Simulation summary

formula  space group  system  method  remark  calculated energy band gap [eV]  measured
tetragonal MoRh$_{8}$  I4/mmm, tetragonal  under biaxial strain of -3% in the (001) plane, other dimensions fixed  DFT-PBEsol  -  0.00  -
Mn3Pd4In  I4/mmm  -  DFT-r2SCAN  not the ground state  0.00  -
orthorhombic AlFe$_{2}$Sc$_{2}$  Immm, orthorhombic  -  PBEsol+SOC  -  0.00  -
monoclinic Ca$_{2}$InPt$_{2}$  C2/c, monoclinic  (100)-plane biaxial strain: +0.5%  DFT-HSE06  -  0.00  -
rhombohedral Mg$_{2}$O$_{6}$PbZr  R3, rhombohedral  (0001)-plane biaxial strain: +3%  RS-DDH  -  4.00  -
trigonal In$_{6}$SiSr$_{2}$  P$\bar{3}$m1, trigonal  -  DFT-HSE06  -  0.00  -
trigonal AgCu$_{8}$  P$\bar{3}$1m, trigonal  uniaxial strain ∥ [1$\bar{1}$00]: +1%, transverse dimensions constant  DFT-r2SCAN  -  0.00  -
tetragonal Ag$_{2}$Cu$_{2}$InSc$_{2}$Sn  P$\bar{4}$m2, tetragonal  -  DFT-HSE06  -  0.00  -
tetragonal NbO$_{6}$ScSr$_{2}$  P4/mbm, tetragonal  -  AM05  -  0.86  -
rhombohedral CoPd$_{2}$PtTe$_{6}$  R$\bar{3}$, rhombohedral  2 GPa  SOGGA  -  0.00  -
TaNbMn2Ni4  P4/mmm  +0.5% uniaxial strain along [001]  DFT-r2SCAN  -  0.00  -
tetragonal NpSn$_{3}$  P4/mmm, tetragonal  (100)-plane biaxial strain: +1.5%  DFT-HSE06  -  0.00  unstrained NpSn3 (Pm-3m): band gap 0 eV (a metal, no gap)
Ti3ZrBi2P2  P-6m2  -  HSE12s+SOC  -  0.00  -
orthorhombic Mg$_{2}$Pd$_{3}$Pt  Cmmm, orthorhombic  (001)-plane biaxial strain: +0.75%  DFT-HSE06  -  0.00  -
rhombohedral RbRhSe$_{2}$  R$\bar{3}$m, rhombohedral  -  PBE0  -  2.34  -
Ba2CrNbO6  Fm-3m  -  PBEsol+DMFT  not the ground state  2.27  -
triclinic C$_{7}$H$_{8}$O$_{2}$Te  P$\bar{1}$, triclinic  uniaxial strain ε = +1.5% along [010]  r²SCAN+rVV10  -  2.18  -
tetragonal GeO$_{4}$Ti  I4$_{1}$/amd, tetragonal  -  DFT-HSE06  -  4.40  -
tetragonal CdGeRb$_{2}$Se$_{4}$  I$\bar{4}$, tetragonal  +4.5% shear deformation between [100] and [001]  SOGGA11  -  2.32  -
CaNi4Sb2  R-3m  -  HISS  -  0.00  -
monoclinic C$_{8}$H$_{6}$N$_{2}$S$_{6}$  P2$_{1}$/c, monoclinic  1 GPa  HSE06+D3  -  1.07  -
C2H6Cl5SeTa  Cmc21  +1.12% shear strain between [001] and [100]  HSE06+D3(BJ)  doubtful: the cell may not be fully relaxed  3.25  -
triclinic AgCu$_{3}$Pb$_{2}$S$_{4}$Se$_{2}$  P1, triclinic  -  DFT (LDA)  -  0.00  -
monoclinic BiO$_{3}$Sc  Cc, monoclinic  uniaxial strain ε = +0.75% along [001]  MS0  -  2.86  -
trigonal Se$_{5}$Sn$_{6}$Te  P$\bar{3}$m1, trigonal  -  DFT-PBEsol  -  0.00  -
tetragonal AgIn$_{2}$NaTe$_{4}$  I$\bar{4}$2m, tetragonal  using the AgCuIn$_{2}$Te$_{4}$ cell parameters  MS2  -  0.70  -
Zr5MoCu2  I4/mmm  on the lattice of Ti5MoCu2  vdW-DF-C09  -  0.00  -
monoclinic CuGaY  C2/m, monoclinic  using the YAgGa cell parameters  DFT-r2SCAN  -  0.00  -
monoclinic C$_{14}$H$_{24}$N$_{2}$NiO$_{15}$P$_{4}$  C2/c, monoclinic  4 GPa  rVV10  -  2.13  -
trigonal PtS$_{6}$TiZr  P3m1, trigonal  2 GPa  HSE06+D3(BJ)  -  0.61  -
rhombohedral Pb$_{4}$Se$_{3}$Te$_{2}$Zn  R$\bar{3}$m, rhombohedral  -  PBE0  -  1.20  -
rhombohedral GeHfMg$_{2}$O$_{6}$  R3, rhombohedral  R3 ordering, 54% unlike pairs  SCAN  -  4.14  -